When ordered Ge0.5Si2.5C (space group Pmm2) (+3.6% [100] uniaxial strain) is calculated with PBEsol (remark: doubtful: it relaxed to a cell whose proportions differ from the given one's by over 8%; without LO-TO splitting), the highest optical phonon frequency at Γ is 645 cm⁻¹.
We ran revPBE0 on 15R-silicon carbide (space group R3m) (remark: without LO-TO splitting) and found that its highest optical phonon frequency at Γ is 956 cm⁻¹. In experiments on SiC (R3m), the highest zone-centre phonon is 965 cm⁻¹ (15R, Raman).
When K2ZnGeCl6 (space group R3) (+1.5% equibiaxial strain in (10-10)) is calculated with r2SCAN (remark: without LO-TO splitting), the highest optical phonon frequency at Γ is 349 cm⁻¹.
When ordered Sc0.5In0.5N (space group Pmm2) is calculated with PET-OMat-S (machine-learned potential) (remark: without LO-TO splitting), the highest optical phonon frequency at Γ is 588 cm⁻¹.
We ran PBEsol on Ca2Au3Ga intermetallic (space group Pmm2) (remark: without LO-TO splitting) and found that its highest optical phonon frequency at Γ is 210 cm⁻¹.
We ran PBEsol on Mg4Se3O (space group P-43m) (remark: without LO-TO splitting) and found that its highest optical phonon frequency at Γ is 410 cm⁻¹.
We ran PBEsol on Mg3GeN (space group Pm-3m) (remark: without LO-TO splitting) and found that its highest optical phonon frequency at Γ is 523 cm⁻¹.
When Sc2InAlN4 (scandium indium aluminum nitride) (space group C2/m) is calculated with r2SCAN (remark: without LO-TO splitting), the highest optical phonon frequency at Γ is 669 cm⁻¹.
We ran PET-MAD-S 1.6 (machine-learned potential) on Co2SbAsSe2 (space group P21) (remark: without LO-TO splitting) and found that its highest optical phonon frequency at Γ is 293 cm⁻¹.
When NbCu3 intermetallic (space group Pm-3m) is calculated with optB88-vdW (remark: without LO-TO splitting), the highest optical phonon frequency at Γ is 197 cm⁻¹.
When In3P2As (space group Imm2) is calculated with PBEsol (remark: without LO-TO splitting), the highest optical phonon frequency at Γ is 323 cm⁻¹.
When Ga (space group Cmcm) is calculated with r2SCAN (remark: without LO-TO splitting), the highest optical phonon frequency at Γ is 192 cm⁻¹. As measured, Ga (Cmce) has a highest zone-centre phonon of 246 cm⁻¹ (Raman scattering).